α-GeTe (space group R3m), (10$\bar{1}$0) biaxial strain, ε = -2.4% / mBEEF / volume 25.9 A^3/atom [experiment: unstrained GeTe (Fm-3m): volume = 27.16 Å³/atom (diffraction)]
BaPtTeO$_{6}$ (space group P312) / GW (G0W0@HSE06) / calculated bandgap 4.92 eV
ScGe$_{2}$InSe$_{5}$ (space group P3m1), cell parameters taken from ScGe$_{2}$BiSe$_{5}$ / r2SCAN+rVV10 / average nearest-neighbor distance ⟨d$_{NN}$⟩ 2.643 Å / ⟨d$_{NN}$⟩ (In site, 6-fold coordination) 2.802 Å
BaEu$_{4}$Na (space group P4/mmm) / PET-OMat-S (machine-learned potential) / C$_{44}$ 11.38 GPa / isotropic Poisson ratio (VRH) 0.297 / polycrystalline longitudinal sound velocity 2.055 km/s / polycrystalline transverse sound velocity 1.103 km/s / Debye temperature from elastic constants 102.2 K
CuAl (space group Amm2) / PBEsol / volume 14.5 A^3/atom [experiment: CuAl (C2/m): volume = 14.03 Å³/atom (diffraction)]
Hf$_{2}$N$_{2}$Te (space group Immm) / TPSS / orientationally averaged effective hole mass (harmonic average) 0.663 mₑ
Hf3S2Se3Te (space group P3m1), -1.6% biaxial strain in the (0001) plane / r2SCAN+D3(BJ) / cell parameter a 3.680 Å / unit-cell edge length c 18.79 Å / density 7.267 g/cm3 / average nearest-neighbor distance ⟨d$_{NN}$⟩ 2.622 Å / minimum first-shell distance around S 2.538 Å / maximum distance from S to its first-shell neighbors 2.542 Å
PdNiCuSi (space group I$\bar{4}$m2), cell parameters taken from PdNiCuGa / LDA / net spin moment 0.00 μB per atom
Al$_{2}$CO (space group I$\bar{4}$2d) / WC / orientationally averaged effective hole mass (harmonic average) 1.287 mₑ
HfZrSn$_{2}$Se$_{4}$Te$_{4}$ (space group C2/m) / rVV10 / D(E) averaged from about 0.4 eV below to about 0.4 eV above E$_{F}$ 0.248 states/eV per atom / G$_{Hill}$ 16.70 GPa / Hill Young's modulus E$_{H}$ 42.76 GPa / highest phonon frequency at q = 0 for the cell used in the calculation 222.1 cm⁻¹ / formation energy referenced to the P$\bar{3}$m1 phases of HfSnSe$_{2}$Te$_{2}$ and ZrSnSe$_{2}$Te$_{2}$ 0.178 meV/atom / isotropic Poisson ratio (VRH) 0.281
Nb$_{3}$AsN (space group Pm$\bar{3}$m) / MACE-MPA-0 (machine-learned potential) / G$_{Hill}$ 33.58 GPa / Hill Young's modulus E$_{H}$ 96.55 GPa / C$_{11}$ 379.3 GPa / C$_{12}$ 197.5 GPa / C$_{44}$ 14.63 GPa / isotropic Poisson ratio (VRH) 0.438
MgCdIn (space group F$\bar{4}$3m) / HSE12s / volume 25.6 A^3/atom